* rhombohedral HfPbS3 in R3c: PET-OMat-S (machine-learned potential) cell volume per atom 24.3 A^3/atom [measured: HfPbS3 (Pnma): volume = 23.40 Å³/atom (diffraction)]
* tetragonal La2Ni3Sb4Zn in P-4m2, [110] axis strained uniaxially by +1%: DFT (PBEsol) (remark: doubtful: the average over energy may be far from the value at the Fermi level itself, and can even change the other way) D(E) averaged from about 0.2 eV below to about 0.2 eV above EF 0.397 states/eV per atom
* Co3AgCu4 in Cm, +2.25% shear strain between [100] and [010]: DFT (r2SCAN) D(E) averaged from about 0.2 eV below to about 0.2 eV above EF 0.501 states/eV per atom, electron spin polarization in an energy window around EF -44.02 %, maximum spin magnetic moment on a single atom 1.954 Bohr magnetons, E_strained − E_unstrained 0.466 meV atom⁻¹, shearing stress (τ) 0.543 GPa
* BaPtS3 in P63/mmc: PET-OMat-S (machine-learned potential) (remark: without LO-TO splitting) maximum zone-center phonon frequency (no LO-TO splitting) 351 cm-1